Computed values

Compound  Space group  System  Method  Remark  Highest zone-center phonon frequency [cm⁻¹]  experiment
MgIr₂O₄  Fd3̄m, #227  (001) in-plane biaxial strain of +3%  GGA-PBE  without LO-TO splitting  535  -
Ti₄C₃N  Pm3̄m, #221  -  PET-OMAD-S (machine-learned potential)  without LO-TO splitting  611  -
Ag  P6/mmm, #191  -  CHGNet 0.3.0 (machine-learned potential)  without LO-TO splitting  155  -
SnGeSi₄N₈  Pm, #6  -  GFN1-xTB (tight binding)  without LO-TO splitting  908  -
hexagonal Gd₂O₃  -  -  CHGNet 0.3.0 (machine-learned potential)  without LO-TO splitting  450  Gd2O3 (Ia-3): highest zone-centre phonon = 569 cm⁻¹ (powder, Raman)
ZrSnS₄  P2/m, #10  ε_[001] = -1%, uniaxial  PBE+D3(BJ)  without LO-TO splitting  332  -
ZnGeN₂  R3m, #160  -  SevenNet-0 (machine-learned potential)  without LO-TO splitting  741  ZnGeN2 (Pna21): highest zone-centre phonon = 785.9 cm⁻¹ (single crystal, polarized micro-Raman)
PdAs2  I4/mmm  +2.4% biaxial strain in the (001) plane, other dimensions held  PBE+D3(BJ)  without LO-TO splitting  150  -